Q: What does GGA-PBEsol give for In$_2$GaAlS$_6$ (P$\bar{6}$m2, #187) (external pressure of 1.5 GPa)?
A: The mean atomic volume is 20.3 Å³ per atom.

Task: estimate the r2SCAN meta-GGA result for LaLuAl$_2$O$_6$ (P$\bar{3}$m1, #164) ((11$\bar{2}$0) in-plane biaxial strain of +2.25%).
Answer: mean atomic volume 12.6 Å³ per atom

In experiments on Bi2O2Se (I4/mmm), the volume is 18.49 Å³/atom (diffraction).
Q: What does GGA-PBEsol give for Bi2O2Se (I4/mmm)?
A: The mean atomic volume is 18.2 Å³ per atom.

Task: estimate the PBE+U result for MnZn$_2$O$_3$ (Immm, #71).
Answer: mean atomic volume 10.6 Å³ per atom